DFT results

compound  symmetry  system  theory  remark  result  expt.
monoclinic C34H24O2  No. 15  -  RS-DDH+SOC  -  calculated smallest direct gap 2.239 eV  -
2H-ZnSe  -  [11-20] axis strained uniaxially by -1.5%  SOGGA11  -  mean electron mass 0.14 electron masses  unstrained ZnSe (phase not stated): electron mass = 0.16 m_e (4.2 K, photoluminescence)
orthorhombic K2Li4SbAs  No. 25  (001) plane strained biaxially by +0.75%  PBEsol+D3(BJ)  -  energy relative to the unstrained cell 0.417 meV/atom; mean in-plane stress, positive in tension 0.427 GPa  -
orthorhombic Sc2Ti2BiSb  No. 65  -  DFT (r2SCAN)  -  density 6.642 g/cm³; mean distance to the nearest neighbour 2.893 Å; lattice constant a 5.765 Å; lattice constant b 15.54 Å; lattice constant c 5.765 Å  -
monoclinic CsK2Cr3Te6  No. 12  magnetic moments reversed on every other (100) plane  DFT (PBEsol)  -  net moment 0.0 μB per atom  -
trigonal Pb5SnSe6  No. 164  +3% strain along the [0001] axis, no transverse cell relaxation  hybrid DFT (HSE06)  -  mean distance to the nearest neighbour 3.097 Å; shortest distance from Sn to its first shell of neighbours 3.056 Å; longest distance from Sn to its first shell of neighbours 3.056 Å  -
cubic Rb2LiRhF6  No. 225  -  DFT (LDA)  -  energy of formation -2.6 eV per atom  -
tetragonal V7Cr  No. 139  -  DFT (PBEsol)  without LO-TO splitting  top optical phonon 286 cm⁻¹  -
rhombohedral Sr2ScIn3O8  No. 166  fixed Sr2In3GaO8 cell  hybrid DFT (HSE06)  -  mean distance to the nearest neighbour 2.172 Å; mean distance from the Sc site to its 6 nearest neighbours 2.128 Å  -
rhombohedral Y2Ru3Cu  No. 166  (0001) plane strained biaxially by +2.4%  DFT (r2SCAN)  -  lattice constant a 5.376 Å; lattice constant c 12.78 Å; density 8.481 g/cm³; mean distance to the nearest neighbour 2.789 Å; shortest distance from Y to its first shell of neighbours 3.096 Å; longest distance from Y to its first shell of neighbours 3.293 Å  -
Sn3S3Se2Te  P3m1  +0.8% biaxial strain in the (0001) plane  rev-vdW-DF2  -  energy relative to the unstrained cell 1.015 meV/atom; mean in-plane stress, positive in tension 0.855 GPa  -
cubic Mg2SiSe4  No. 227  -  PET-OMat-S (machine-learned potential)  -  longitudinal speed of sound in a polycrystal 4.948 km/s; transverse speed of sound in a polycrystal 2.752 km/s; elastic Debye temperature 322.0 K  -
Zr2AlO  P63/mmc  -  PBEsol+U  -  density of states within about 0.2 eV of the Fermi level 0.654 states/eV per atom  -
cubic WNi7  No. 225  -  DFT (r2SCAN)  -  volume 11 Å³ per atom  -
γ-Si3N4  Fd-3m  -0.8% uniaxial strain along [110]  hybrid DFT (HSE06)  -  volume 8 Å³ per atom  unstrained Si3N4 (P63/m): volume = 10.40 Å³/atom (295 K, diffraction)
orthorhombic Ta2Ir5Co  No. 38  under biaxial strain of +1% in the (001) plane, other dimensions fixed  DFT (LDA)  -  calculated band gap 0.0 eV  -
monoclinic BeHgZn8Se6Te4  No. 5  -  PET-OMat-S (machine-learned potential)  -  shear modulus (Hill average) 24.24 GPa; Young's modulus (Hill average) 62.47 GPa; Poisson's ratio (Hill average) 0.288; longitudinal speed of sound in a polycrystal 3.845 km/s; transverse speed of sound in a polycrystal 2.096 km/s; elastic Debye temperature 235.4 K  -
monoclinic MgPbSn2Se4  No. 10  shear strain of +3.6% between the [100] and [010] directions  hybrid DFT (HSE06)  -  calculated band gap 0.0 eV  -
RhSn2  Fm-3m  -  PET-MAD-S 1.6 (machine-learned potential)  -  lowest optical phonon at the zone centre (negative if imaginary) 145.2 cm⁻¹  -
cubic ThRhAs  No. 216  fixed ThRhSb cell  DFT (r2SCAN)  -  calculated smallest direct gap 0.276 eV  -
NiSnPd3Al  P-6m2  -  hybrid DFT (HSE06)  -  calculated band gap 0.0 eV  -
cubic Rh7Ag  No. 225  -  r²SCAN+D3(BJ)-ATM+SOC  -  volume 14 Å³ per atom  -
rhombohedral AlFeO3  No. 167  -  PET-OMat-S (machine-learned potential)  -  elastic constant C44 78.41 GPa; Poisson's ratio (Hill average) 0.236; longitudinal speed of sound in a polycrystal 8.252 km/s; transverse speed of sound in a polycrystal 4.851 km/s; elastic Debye temperature 730.6 K  -
tetragonal Ba2CdSe2F2  No. 115  -  DFT (PBEsol)  -  hole mass (harmonic mean over directions) 0.762 m_e; shear modulus (Hill average) 24.84 GPa; Young's modulus (Hill average) 63.94 GPa; elastic constant C11 93.77 GPa; elastic constant C12 25.60 GPa  -
monoclinic Ag2AlGaS2Te2  No. 5  -  hybrid DFT (HSE06)  -  calculated band gap 1.8 eV  -
monoclinic HfZrGe2O8  No. 6  -  DFT (PBEsol)  -  energy of formation -2.6 eV per atom  -
tetragonal RuPt  No. 123  -  DFT (LDA)  -  density of states within about 0.2 eV of the Fermi level 1.315 states/eV per atom; mean Fermi velocity 5.117 10⁵ m/s  -
orthorhombic Mg2AgF5  No. 63  under biaxial strain of +2% in the (001) plane, other dimensions fixed  HISS+SOC  -  calculated smallest direct gap 5.288 eV; energy relative to the unstrained cell 5.346 meV/atom; mean in-plane stress, positive in tension 3.260 GPa  -
Ni2AuZn  P4/mmm  at 7.5 GPa  HISS  doubtful: the cell isn't fully relaxed  net moment 0.5 μB per atom  -
orthorhombic ReNb2WSe8  No. 25  -  HSE06+D3(BJ)  doubtful: it includes the strain energy of another functional's geometry  energy of formation -0.8 eV per atom  -
tetragonal Si3Ge2Sn  No. 119  -  OFR2  -  volume 23 Å³ per atom  -
monoclinic AlPt2Cu5  No. 12  -  DFT (PBEsol)  -  mean distance from the Pt site to its 12 nearest neighbours 2.617 Å  -